First-principles data

Experimentally, AgCrO2 (R-3m) has a volume of 11.90 Å³/atom (diffraction).
Task: estimate the r²SCAN result for AgCrO2 in C2/m.
Answer: atomic volume 11.9 Å³/atom

Task: estimate the GFN1-xTB (tight binding) result for ordered Sn0.2Si0.8C in P3m1 (biaxial ε_∥ = +1%, (11-20) plane).
Answer: minimum optical phonon frequency ω_min at the Γ point (imaginary modes negative) 89.42 cm-1